Simulation summary

SnSiGe2Se8 [C2] by r2SCAN (remark: doubtful) -> electron effective mass 0.38 m₀
trirutile-type MgBi2O6 by PBEsol -> theoretical maximum gap around the Fermi energy 1.934 eV, theoretical HOMO-LUMO gap 0.000 eV; vs experiment: band gap 1.66 eV (trirutile, powder, UV-Vis diffuse reflectance)
In2AlNP2 [P1], C-on-N substitution (C_N) (next to 4 In), substitution level 1/4 by PBEsol -> theoretical HOMO-LUMO gap 0.000 eV
Rb2AgNbS4 [Fddd] by r2SCAN+SOC (remark: doubtful: it includes the strain energy of another functional's geometry) -> formation energy from the elements -1.23 eV atom⁻¹
Cu2ZnGeS2Te2 [P1] by HISS+SOC -> theoretical band gap 1.41 eV
CaLa2CBi [P4/mmm], B-on-C substitution (B_C), doped with 25% boron by BEEF-vdW -> mean density of states in a window of roughly ±0.4 eV centred on EF 0.593 states/eV per atom
Ti2Sn [Pnma], (001) face, 4.3 Å slab by PBEsol -> work function φ 4.05 eV
CaPtPdAl2 [P4/nmm], neutral Pt on the Al site (Pt_Al) (4-fold site), 30 atoms per supercell, pure elements as reference by r2SCAN+SOC (remark: doubtful: it includes the strain energy of another functional's geometry) -> energy of formation 0.97 eV
Cs4Cl3Br [Cmmm], S-on-Cl substitution (S_Cl) (site 2 of 2), substitution level 1/12 by HSE06 -> lattice parameter a 10.07 Å, lattice parameter b 14.26 Å, c-axis lattice parameter 5.055 Å, ⟨dNN⟩ (dopant site, 6-fold coordination) 3.619 Å, relative variation of the volume per atom 0.491 %
Cs2CaClI3 [Immm], (010) surface, 9.1 Å film by vdW-DF-C09 (remark: doubtful: it includes the strain energy of another functional's geometry) -> specific surface energy 0.27 J/m^2
LiLuTe2 [P-3m1], (11-20) surface, 6.3 Å film by HSEsol -> valence band maximum below the vacuum level 5.59 eV
SrSn2Te3 [Immm] by r2SCAN+SOC (remark: doubtful: it includes the strain energy of another functional's geometry) -> formation energy from the elements -0.81 eV atom⁻¹
AgCu6 [I4/mmm], Au-on-Ag substitution (Au_Ag), substitution level 1/5 by r2SCAN -> lattice parameter a 2.662 Å, c-axis lattice parameter 24.38 Å, ⟨dNN⟩ (dopant site, 12-fold coordination) 2.711 Å, relative variation of the volume per atom 0.139 %
PdAu3In2 [C2/m], (100) surface, 11.9 Å film by HSE06 -> theoretical band gap 0.00 eV
Ca4H3F5 [P-43m] by TM -> threshold energy for strong absorption (10 per micrometer) 5.204 eV, 589 nm reflectivity 6.567 %, RI at 589 nm 1.689, extinction coefficient at 589 nm 0.000, RI at 193 nm 1.573, extinction coefficient at 193 nm 0.250
NbRh3 [Pm-3m] by LDA -> mean density of states in a window of roughly ±0.4 eV centred on EF 0.632 states/eV per atom
TiCoAl4 [Amm2], (010) face, 9.8 Å slab by r2SCAN -> mean density of states in a window of roughly ±0.2 eV centred on EF 0.629 states/eV per atom
B20 ruthenium monosilicide, S-on-Ru substitution (S_Ru), substitution level 1/16 by HSE06 -> theoretical maximum gap around the Fermi energy 0.550 eV, theoretical HOMO-LUMO gap 0.000 eV; vs experiment: undoped RuSi (P213): band gap 0.26 eV (electrical transport)
platinum disulfide (PtS2) [Pbca], 2D form, 3 layers thick by rev-vdW-DF2 -> conduction band minimum below the vacuum level 4.23 eV
Pb5SSe2Te2 [C2/m] by revTPSS -> theoretical minimum vertical band gap 0.536 eV
Ta2AuAl [P4/mmm], (110) surface, 8.1 Å film by BEEF-vdW -> work function φ 4.28 eV
SrS [P63/mmc] by HSE06 (remark: doubtful: two programs disagree under PBEsol) -> theoretical band gap 3.03 eV; vs experiment: SrS (Fm-3m): band gap 4.1 eV (298 K)
wurtzite GaN [P63mc], Re substituting for Ga, 2.78% Re by r2SCAN -> lattice parameter a 3.192 Å, c-axis lattice parameter 5.187 Å, ⟨dNN⟩ (dopant site, 4-fold coordination) 2.024 Å, relative variation of the volume per atom 0.647 %
Cd8SeTe7 [P3m1] by r2SCAN -> theoretical maximum gap around the Fermi energy 0.945 eV, theoretical HOMO-LUMO gap 0.945 eV